In the lab, Cd0.5Zn0.5Se (alloy, F-43m) shows a band gap of 2.1 eV (experimental value quoted from Adachi's 2009 compilation). When ordered Cd0.5Zn0.5Se (P3m1, No. 156) is calculated with GGA-PBEsol, the calculated lowest direct bandgap is 0.662 eV. We ran HSE06 hybrid DFT on the (010) surface of Hg2ZnTe3 (Imm2) (6.7 Å film) and found that its calculated lowest direct bandgap is 1.740 eV. In the lab, bulk PbS (rocksalt, Fm-3m) shows a smallest direct gap of 0.41 eV (300 K). We ran DFT-LDA on the rock-salt PbS (001) surface (8.8 Å thick film) and found that its calculated lowest direct bandgap is 0.866 eV. When the (100) surface of Al2GaPAs2 (Imm2) (7.9 Å film) is calculated with HSE06@PBE, the calculated lowest direct bandgap is 2.320 eV. Measurements on ZrO2 (tetragonal, P42/nmc) find a smallest direct gap of 5.87 eV (film, nanostructure, 5 nm layers in Al2O3 nanolaminate, Al2O3 absorption subtracted, optical transmission and reflection). When the (100) surface of ZrO2 (P42/nmc) (5.4 Å film) is calculated with LAK, the calculated lowest direct bandgap is 3.046 eV. We ran GGA-PBEsol on the Ga3AlN3P (010) surface (Cm, No. 8) (6.7 Å thick film) and found that its calculated lowest direct bandgap is 1.613 eV. When GeSiO4 (I41md) is calculated with HSE06@PBE, the calculated lowest direct bandgap is 4.590 eV. When a two-dimensional (2D) nanosheet of ZrSn3S8 (P2/m, No. 10) (2-layer slab) is calculated with HSE06@PBE, the calculated lowest direct bandgap is 2.127 eV. When a sheet of Mo3WS4Se4 (R3m) (2 layers) is calculated with vdW-DF, the calculated lowest direct bandgap is 1.080 eV. As measured, bulk CdP2 (P43212) has a band gap of 2.02 eV (single crystal, 293 K). When the (010) surface of CdP2 (Pna21) (8.2 Å film) is calculated with HSE06@PBE, the calculated lowest direct bandgap is 1.450 eV. As measured, bulk Hf3S5Se (alloy, P-3m1) has a band gap of 1.73 eV (300 K, optical absorption edge). We ran HSE06@PBE on a two-dimensional (2D) nanosheet of Hf3S5Se (Cm, No. 8) (2-layer slab) and found that its calculated lowest direct bandgap is 1.913 eV. When AlOCl (Pmmn) is calculated with HSE06@PBE, the calculated lowest direct bandgap is 7.451 eV. Measurements on GaTe (P63/mmc) find a smallest direct gap of 1.45 eV (film, optical transmission). We ran GLLB-SC on a sheet of epsilon-GaTe (P-6m2) (1 layer) and found that its calculated lowest direct bandgap is 2.804 eV. In experiments on In0.5Ga0.5N (alloy, wurtzite, P63mc), the band gap is 1.75 eV (film, 295 K, optical absorption). We ran HSE06@PBE on the ordered In0.5Ga0.5N (010) surface (Pmc21, No. 26) (5.8 Å thick film) and found that its calculated lowest direct bandgap is 1.818 eV. We ran optB88-vdW on the Ga2NP (11-20) surface (R3m, No. 160) (7.0 Å thick film) and found that its calculated lowest direct bandgap is 1.026 eV. When Al2GaAs3 (Imm2, No. 44) is calculated with HSE06@PBE, the calculated lowest direct bandgap is 2.205 eV. Experimentally, bulk SiO2 (P42/mnm) has an optical gap of 8.75 eV (single crystal, 290 K, optical absorption threshold). When a (100)-oriented surface of stishovite (SiO2) (8.4 Å thick film) is calculated with HSEsol, the calculated lowest direct bandgap is 6.610 eV. When the ordered Ga0.6Al0.4P (11-20) surface (R3m, No. 160) (5.8 Å thick film) is calculated with HSE06+D3(BJ), the calculated lowest direct bandgap is 1.246 eV. We ran GGA-PBE on the B2NAs (010) surface (Cm, No. 8) (4.2 Å thick film) and found that its calculated lowest direct bandgap is 0.772 eV. When a two-dimensional (2D) nanosheet of Janus SnSSe (P3m1, No. 156) (1-layer-thick film) is calculated with HSE06@PBE, the calculated lowest direct bandgap is 2.097 eV. When a two-dimensional (2D) nanosheet of ordered Sn0.5Ge0.5Bi2S4 (C2/m, No. 12) (1-layer-thick film) is calculated with HSE06 hybrid DFT, the calculated lowest direct bandgap is 1.438 eV. In the lab, bulk TiO2 (anatase, I41/amd) shows a smallest direct gap of 3.98 eV (experiment quoted from earlier work). When the baddeleyite-type TiO2 (100) surface (P21/c, No. 14) (14.1 Å thick film) is calculated with HSEsol, the calculated lowest direct bandgap is 3.703 eV. When a two-dimensional (2D) nanosheet of ordered MoSe0.5S1.5 (Cm, No. 8) (2-layer slab) is calculated with GGA-PBE, the calculated lowest direct bandgap is 1.290 eV. Experimentally, CdO (Fm-3m) has a smallest direct gap of 2.26 eV (polycrystal, optical, degenerate n-type, annealed at 900 C, Burstein shifted, photocurrent spectroscopy). When the (100) surface of CdO (P42/mnm) (12.2 Å film) is calculated with PBE+D3, the calculated lowest direct bandgap is 0.347 eV. In the lab, bulk PbTe (rocksalt, Fm-3m) shows a smallest direct gap of 0.32 eV (300 K, direct). We ran DFT-LDA on the (001) surface of rock-salt PbTe (Fm-3m) (6.4 Å film) and found that its calculated lowest direct bandgap is 1.166 eV. In the lab, PbO (P4/nmm) shows a smallest direct gap of 2.84 eV (300 K, optical absorption). When PbO (Pmn21, No. 31) is calculated with GGA-PBE, the calculated lowest direct bandgap is 1.815 eV. We ran GGA-PBE on a two-dimensional (2D) nanosheet of 3R-MoS2 (2-layer slab) and found that its calculated lowest direct bandgap is 1.695 eV. When the InGa2P3 (010) surface (Imm2, No. 44) (5.9 Å thick film) is calculated with optB88-vdW, the calculated lowest direct bandgap is 0.862 eV. We ran WC on the GaBSb2 (11-20) surface (R3m, No. 160) (8.0 Å thick film) and found that its calculated lowest direct bandgap is 0.725 eV. As measured, bulk CdSe (P63mc) has a band gap of 1.7 eV (bulk). When a (10-10)-oriented surface of cadmoselite (CdSe) (7.5 Å thick film) is calculated with HSE06@PBE, the calculated lowest direct bandgap is 2.129 eV. When a (11-20) film of ScYN2 (about 8 Å thick, with Al for the outermost Sc) is calculated with HSE06 hybrid DFT, the calculated lowest direct bandgap is 2.320 eV. Experimentally, SnO2 (P42/mnm) has a band gap of 3.5 eV (n-type electrode). We ran PBE+D3 on the SnO2 (100) surface (I4/m, No. 87) (10.8 Å thick film) and found that its calculated lowest direct bandgap is 0.955 eV.